Simulation summary

Crystal & Symmetry & measured & Theory & Volume [Å³/atom] \\
\hline
tellurium(VI) oxide & C2/m & TeO3 (R-3c): volume 11.27 Å³/atom (diffraction) & PBE+D3(BJ) & 14 \\
Al2GaInO6 & R3 & - & vdW-DF-cx & 10 \\